According to PBEsol+D3(BJ), a freestanding sheet of MgZnBr4 (C2/m, No. 12) (3 layers) has a conduction band minimum below the vacuum level of 3.78 eV.

At the PBE+D3 level, the (010) surface of InGaN2 (Pmc21) (17.5 Å film) shows a conduction band minimum below the vacuum level of 4.58 eV.

According to r²SCAN+D3(BJ), a freestanding sheet of 1T-tin disulfide (4 layers) has a conduction band minimum below the vacuum level of 5.14 eV. As measured, SnS2 (P-3m1) has an electron affinity of 4.2 eV.

According to GGA-PBE, the (001) surface of pyrite-type PtP2 (Pa-3) (5.7 Å film) has a conduction band minimum below the vacuum level of 4.87 eV.

At the GGA-PBEsol level, the (11-20) CuPt-ordered InGaP2 surface (R3m, No. 160) (4.0 Å film) shows a conduction band minimum below the vacuum level of 4.31 eV.

At the DFT-LDA level, a freestanding sheet of Ga4TeSe3 (P2/m, No. 10) (2 layers) shows a conduction band minimum below the vacuum level of 4.47 eV.

At the HSE06@PBE level, the (010) Ga2AlPAs2 surface (Cm, No. 8) (5.9 Å film) shows a conduction band minimum below the vacuum level of 4.67 eV.

At the r²SCAN+D3(BJ) level, a sheet of BiSb3Se2Te4 (Cm) (1 layer) shows a conduction band minimum below the vacuum level of 4.21 eV.

According to GGA-PBE, the (11-20) surface of Al2AsSb (R3m) (10.5 Å film) has a conduction band minimum below the vacuum level of 4.49 eV.

According to rev-vdW-DF2, a freestanding sheet of ReSSe (P-1, No. 2) (2 layers) has a conduction band minimum below the vacuum level of 4.17 eV.

At the GGA-PBEsol level, the (100) ScGaO3 surface (C2/m, No. 12) (6.3 Å film) shows a conduction band minimum below the vacuum level of 3.01 eV.

According to GGA-PBEsol, the (11-20) Ga4AlP5 surface (R3m, No. 160) (7.6 Å film) has a conduction band minimum below the vacuum level of 4.39 eV.

According to DFT-LDA, a (110) film of InAs (about 11 Å thick) has a conduction band minimum below the vacuum level of 4.44 eV.

At the HSEsol level, a (100) film of NaZnSb (about 9 Å thick, with Hg for the outermost Zn) shows a conduction band minimum below the vacuum level of 3.47 eV.

According to GGA-PBEsol, the (100) BaSrZrTiO6 surface (I-4, No. 82) (8.6 Å film) has a conduction band minimum below the vacuum level of 3.15 eV.

At the DFT-LDA level, a freestanding sheet of HfSSe (P2/m, No. 10) (2 layers) shows a conduction band minimum below the vacuum level of 5.54 eV.

According to PBE+D3, the (100) monoclinic gallium oxide surface (6.0 Å film) has a conduction band minimum below the vacuum level of 4.84 eV. In the lab, the (100) surface of Ga2O3 (C2/m) shows an electron affinity of 4 eV (single crystal, (100) face, photoemission spectroscopy).

According to HSE06@PBE, the (001) GeSiO4 surface (P-421m, No. 113) (11.2 Å film) has a conduction band minimum below the vacuum level of 4.91 eV.

According to HSE06+D3(BJ), the (11-20) IGZO surface (R3m, No. 160) (6.6 Å film) has a conduction band minimum below the vacuum level of 4.15 eV.

At the HSE06@PBE level, the (11-20) InGaPAs surface (R3m, No. 160) (12.4 Å film) shows a conduction band minimum below the vacuum level of 3.90 eV.

At the HSE06 hybrid DFT level, the (11-20) surface of Zn5S3Se2 (R3m) (7.6 Å film) shows a conduction band minimum below the vacuum level of 2.96 eV.

At the GGA-PBE level, a sheet of In4TeS3 (remark: doubtful) shows a conduction band minimum below the vacuum level of 4.33 eV.

According to GGA-PBE, a (100) film of TiO2 (about 9 Å thick, with S for the outermost O) has a conduction band minimum below the vacuum level of 6.06 eV.

According to GGA-PBE, the (100) CdZn4Se5 surface (I-4m2, No. 119) (8.1 Å film) has a conduction band minimum below the vacuum level of 3.72 eV.